[mTASK] ZnTe (R-3m), atomically thin sheet, N = 3 layers: electron affinity = 3.42 eV [experiment: ZnTe (F-43m): electron affinity = 3.53 eV]
[LDA] Ti2ZnN (Cmcm), (001) surface, 6.2 Å thick film: surface energy = 2.31 J/m²
[r2SCAN+D3(BJ)+SOC] MgHg2ZnS4 (R3m) (remark: doubtful: it includes the strain energy of another functional's geometry): formation energy = -0.80 eV per atom
[vdW-DF2] MgAuZn2 (I4/mmm): density of states within about 0.2 eV of the Fermi level = 0.223 states/eV per atom, mean Fermi velocity = 10.86 10⁵ m/s
[vdW-DF3-opt1] Ge8SSe6Te (P1), neutral Ge vacancy (site 4 of 8), 32-atom cell, from the pure elements (remark: doubtful: it includes the strain energy of another functional's geometry): formation energy = 0.64 eV
[PBEsol] Ir3Sn7 (Im-3m), Fe_{Ir}, 1 of 12 replaced: density of states within about 0.4 eV of the Fermi level = 0.263 states/eV per atom
[PBEsol] La8AgGa2 (P-1): density of states within about 0.4 eV of the Fermi level = 1.146 states/eV per atom
[LDA] GeBiSbTe4, atomically thin sheet: ionization potential = 5.27 eV
[PBEsol] Co6Cu (C2/m): lattice constant a = 8.168 Å, lattice constant b = 2.459 Å, lattice constant c = 7.381 Å
[r2SCAN+rVV10] WAs (I4_1md), (110) surface, 4.7 Å thick film (remark: doubtful: it includes the strain energy of another functional's geometry): surface energy = 1.32 J/m²
[r2SCAN] La2Ir4InAs3 (P-4m2), neutral V_{As} (5-fold site), 30 atoms/cell: mean outward shift of the defect site's first shell of neighbours = 0.054 Å, largest shift of a host atom = 0.584 Å
[PET-OMAD-S (machine-learned potential)] Rh2ZnIn2 (P4/mbm), neutral Zn-on-In antisite, 30-atom cell, from the pure elements: formation energy = 0.28 eV
[HSE06+D3] As4O2SeS3 (Cm) (remark: doubtful): hole mass (harmonic mean over directions) = 1.091 m_e
[r2SCAN] fluorite-type PtSn2 (Fm-3m), Au_{Sn}, 1 of 16 replaced: lattice constant a = 6.453 Å, mean distance from the doped site to its 4 nearest neighbours = 2.892 Å, change in volume per atom = -1.467 %
[r2SCAN+rVV10] ScPt2Zn (I-4m2) (remark: doubtful: it includes the strain energy of another functional's geometry): formation energy = -0.99 eV per atom
[r2SCAN+rVV10] TaWCr2 (Fm-3m), (110) surface, 4.3 Å thick film: surface energy = 3.52 J/m²
[r2SCAN] Ca3Gd4O9 (R3), Na_{Ca} (site 2 of 3), 1 of 6 replaced: net spin moment of the cell = 55 μB, largest spin moment on one atom = 6.919 μB
[HISS] HfAsP (P4/nmm), (100) surface, 14.3 Å thick film (remark: doubtful: it includes the strain energy of another functional's geometry): surface energy = 1.50 J/m²
[PBEsol] CoNi2Al4 (C2/m): calculated band gap = 0.00 eV
[PBEsol] Y8GaSe4S3 (R-3m), Cl_{Se} (site 2 of 2), 1 of 8 replaced: substitution energy = 0.79 eV
[HSE06] K2HfH6 (P-62m), (10-10) surface, 5.4 Å thick film: electron affinity = 0.61 eV
[HSE06] NbCo4Ag (F-43m): density of states within about 0.4 eV of the Fermi level = 0.515 states/eV per atom, spin polarisation near the Fermi level = -40.06 %, largest spin moment on one atom = 1.968 μB
[HISS] Fe4Pt5Ni (P4/mmm), (101) surface, 10.6 Å thick film: work function = 4.53 eV
[BEEF-vdW] LaAu2ZnGa2 (P-3m1): calculated band gap = 0.00 eV
[N12] Au5Cu (P-62m), neutral O_{i}, Cu-rich case, periodic cell with 36 atoms (remark: doubtful: it includes the strain energy of another functional's geometry): formation energy = 1.01 eV
[PBEsol] GdBiO4 (P2_1/c), (001) surface, 3.9 Å thick film: ionization potential = 6.31 eV
[HSE06] Ta3V8Au (P3m1), neutral Vac_{Ta} (next to 4 Ta and 12 V), 36-atom host supercell, chemical potentials taken from the elemental phases (remark: doubtful: it includes the strain energy of another functional's geometry): formation energy = 6.47 eV
[PBEsol] Rh7Co2 (P-31m), (10-10) surface, 7.9 Å film (remark: not the ground state): density of states within about 0.2 eV of the Fermi level = 1.645 states/eV per atom, spin polarisation near the Fermi level = 2.09 %, largest spin moment on one atom = 1.895 μB
[HSE06] Sr2Bi2O4BrCl (Pm): mean distance from Bi to its 4 nearest neighbours = 2.208 Å
[LDA] Ag2SbS3 (Imm2) (remark: doubtful: the cell's symmetry or starting geometry may have kept it from a lower structure): calculated band gap = 0.00 eV
[PBEsol] beta-MoGe2 (I4/mmm), Na substituting for Ge, 1 in 18: substitution energy = 2.30 eV
[r2SCAN] BaZn2Bi2 (P-3m1), (10-11) surface, 3.6 Å thick film: ionization potential = 4.00 eV